Simulation summary

Compound & Symmetry & Case & measured & Method & Remark & Result \\
\hline
ordered In$_{0.5}$Al$_{0.5}$Bi & P$\bar{4}$m2 & (001) in-plane biaxial strain of +1.6% & - & rSCAN & - & average volume per atom 36.1 Å^3/atom \\
Mn-Ni compound MnNi$_{4}$ & I4/mmm & - & - & PET-OMat-S (machine-learned potential) & - & B$_{0}$ 115 GPa \\
ordered W$_{0.5}$Mo$_{0.5}$Te$_{2}$ & P$\bar{6}$m2 & shear strain of +3.6% between the [1$\bar{1}$00] and [0001] directions & - & rev-vdW-DF2 & - & E$_{strained}$ − E$_{unstrained}$ 2.085 meV per atom; shear stress component 0.701 GPa \\
wurtzite ZnS & P63mc & +2.25% uniaxial strain along [0001] & unstrained ZnS (F-43m): highest zone-centre phonon = 276.9 cm⁻¹ (inelastic neutron scattering at room temperature) & rev-vdW-DF2 & without LO-TO splitting & highest optical phonon frequency at Γ 318 1/cm \\